AgMo [No. 187]
functional: EAM (force field)
compression modulus: 133 GPa

TaNb4N5 [P-6m2]
functional: PET-OMat-S (machine-learned potential)
compression modulus: 322 GPa

WC-type tantalum(IV) carbide
functional: PET-OMat-S (machine-learned potential)
compression modulus: 274 GPa
measured: TaC (Fm-3m): bulk modulus = 344 GPa (room-temperature experiment of Brown et al. 1966)

AlNbTiC [No. 187]
functional: PET-MAD-S 1.6 (machine-learned potential)
compression modulus: 155 GPa
measured: AlNbTiC (alloy, P63/mmc): bulk modulus = 183 GPa (synchrotron XRD in diamond anvil cell)

Hf3Zr2Ba2O12 [No. 148]
functional: PET-OMat-S (machine-learned potential)
compression modulus: 122 GPa

B1 hafnium(III) nitride
functional: PET-OMAD-S (machine-learned potential)
compression modulus: 264 GPa
measured: bulk modulus = 306 GPa (rock salt, from single-crystal elastic constants)

Co2Mn3O5 [No. 166]
functional: CHGNet 0.3.0 (machine-learned potential)
compression modulus: 118 GPa

Zn4SeSTe2 [P2/m]
functional: DFT (PBEsol)
compression modulus: 75 GPa

Sn3GeSi2 [No. 156]
functional: DFT (PBE)
compression modulus: 52 GPa

GaTlCo4Mn2 [No. 166]
functional: PET-OMat-S (machine-learned potential)
compression modulus: 138 GPa

Ni8CoFe3 [No. 47]
functional: EAM (force field)
compression modulus: 159 GPa

PtNiW2 [No. 25]
functional: PET-OMat-S (machine-learned potential)
compression modulus: 266 GPa